Simulation summary

1. LuBiO3 in C2/c, Sn replacing Bi, at the allowed chemical potentials that minimize its formation energy: r2SCAN with HSE06 band edges defect formation energy with E_F halfway between the VBM and CBM 1.42 eV
2. SrAu4As2 in P42/mnm: DFT (r2SCAN) magnitude of the Au quadrupole coupling constant 113 MHz, frequency of the uppermost Au NQR line 58.6 MHz
3. La2CuSbS5 in Ima2: GW (G0W0@r2SCAN) calculated E_g 2.43 eV [expt.: band gap 2.06 eV]
4. UAuSb2 in P4/nmm, Mössbauer hyperfine parameters of 197Au: DFT (r2SCAN) nuclear quadrupole splitting of Au -0.50 mm/s, main component V_zz of the EFG tensor at Au -4.65 ×10²¹ V/m², Au-site field-gradient asymmetry parameter 0.26
5. tetragonal perovskite strontium hafnate, Ni replacing Hf, at the allowed chemical potentials that minimize its formation energy: r2SCAN with HSE06 band edges (remark: further charges may be stable; The perfect crystal gains by a distortion that a defect or a carrier set off in another calculation, so it is probably unstable at 0 K, and these numbers are for the undistorted form) defect formation energy ΔH_D,q (q = -3, E_F = E_V) 11.12 eV, defect formation energy ΔH_D,q (q = -4, E_F = E_V) 16.86 eV
6. Zr2NiOsBi2 in I-42d: DFT (r2SCAN) main component V_zz of the EFG tensor at Os 0.95 ×10²¹ V/m², Os-site field-gradient asymmetry parameter 0.00, magnitude of the Os quadrupole coupling constant 19.9 MHz, frequency of the uppermost Os NQR line 9.93 MHz
7. ordered Rb0.25Li0.75HgBr3 in R32: r2SCAN+rVV10 Li-site field-gradient asymmetry parameter 0.13
8. IrTeI in P21/m, Mössbauer hyperfine parameters of 193Ir: r2SCAN+rVV10 nuclear quadrupole splitting of Ir 1.04 mm/s, main component V_zz of the EFG tensor at Ir 6.11 ×10²¹ V/m², Ir-site field-gradient asymmetry parameter 0.80